When C₆PbSi₅ (C222) is calculated with RS-DDH, the calculated band gap is 2.30 eV.
When AuNiSrZn (R3m) is calculated with PBEsol+DMFT, the largest lasting moment of a d shell in the paramagnet is 0.074 μB, the largest instantaneous moment of a d shell is 0.893 μB and the mass enhancement of the quasiparticles is 1.201.
We ran BLYP on Al₃Au₂Zn (P4/mmm) and found that its density of states within about 0.2 eV of the Fermi level is 0.267 states/eV per atom.
When LaNiO₂ (P4/mmm) (-3% isotropic strain within the (100) plane) is calculated with GGA-PBEsol, the lowest optical phonon at the zone centre (negative if imaginary) is 113.1 cm⁻¹.
We ran r²SCAN+D4 on AlSbSeSi (P3m1) and found that its mean electron mass is 0.43 electron masses.
When Ca₂NaOSb (P4/mmm) is calculated with mBJ, the mean electron mass is 0.25 electron masses.
We ran BEEF-vdW on Al₃Ir₂NiTi₃ (P6̄2m) (+4.5% isotropic strain within the (0001) plane) and found that its volume is 15.7 Å³ per atom.
We ran r²SCAN on Nb₃Ta₄ (I4/mmm) and found that its bulk modulus is 191 GPa.
We ran PET-OMat-S (machine-learned potential) on Ba2TaVN6 (Amm2) and found that its volume is 17.1 Å³ per atom.
When GeLuS (P4/nmm) is calculated with HISS, the density of states within about 0.2 eV of the Fermi level is 0.219 states/eV per atom.
When PSc₄Se₃ (Pm3̄m) (+2% isotropic strain within the (111) plane) is calculated with WC (remark: doubtful), the density of states within about 0.2 eV of the Fermi level is 0.481 states/eV per atom.
When Cl₄Cs₂Mg (I4/mmm) is calculated with GGA-PBEsol, the volume is 30.5 Å³ per atom. In experiments on Cl4Cs2Mg (Pnma), the volume is 34.72 Å³/atom (diffraction).